First-principles data

At the DFT-PBE level, orthorhombic NiMn2La2 (Cmce) shows a cell volume per atom of 21.2 Å³ per atom.

According to DFT (LDA), Li4ClI3 (P3m1) has a cell volume per atom of 26.8 Å³ per atom.

According to MACE-MPA-0 (machine-learned potential), cubic LaB6 (Pm-3m) has a cell volume per atom of 10.4 Å³ per atom. When it is measured, the volume is 10.26 Å³/atom (diffraction).

At the DFT-PBE level, tetragonal Ni8YLuB8 (P-4m2) shows a cell volume per atom of 9.8 Å³ per atom.

At the DFT-PBEsol level, magnetite (Fe3O4) (Fd-3m) (-2% uniaxial strain along [001]) shows a cell volume per atom of 10.0 Å³ per atom. Measurements on unstrained Fe3O4 (Fd-3m) find a volume of 10.54 Å³/atom (12 K, diffraction).

According to DFT-PBEsol, hexagonal Cu5Ca (P6/mmm) has a cell volume per atom of 14.5 Å³ per atom.

At the PET-MAD-S 1.6 (machine-learned potential) level, alpha-Bi shows a cell volume per atom of 36.8 Å³ per atom. When Bi (R-3m) is measured, the volume is 35.39 Å³/atom (diffraction).

According to MEAM (force field), monoclinic PdCo6 (C2/m) (+1.2% biaxial strain parallel to (001)) has a cell volume per atom of 11.9 Å³ per atom.

At the SCAN level, hexagonal Ga2Sr (P6/mmm) (-4.5% uniaxial deformation along [1-100]) shows a cell volume per atom of 24.9 Å³ per atom.

According to PW91, Tc (Im-3m) has a cell volume per atom of 14.6 Å³ per atom. As measured, Tc (P63/mmc) has a volume of 14.30 Å³/atom (diffraction).

At the DFT (r2SCAN) level, orthorhombic GaInSTe (Fmmm) (external pressure of 3 GPa) (remark: doubtful: the k-mesh, or the interpolation on it, may be too coarse) shows a cell volume per atom of 25.2 Å³ per atom.

According to vdW-DF-cx, tetragonal CaSrF4 (P4/nmm) has a cell volume per atom of 14.9 Å³ per atom.